First-principles data

O₃PbSn (I4/m, No. 87); r2SCAN; volume per atom 17.0 Å³/atom; vs observed: O3PbSn (Fd-3m): volume 15.39 Å³/atom (diffraction)
Cr₈LaO₄₈Te₈Y₇ (P-1, No. 2); r2SCAN+U; formation enthalpy -2.41 eV atom⁻¹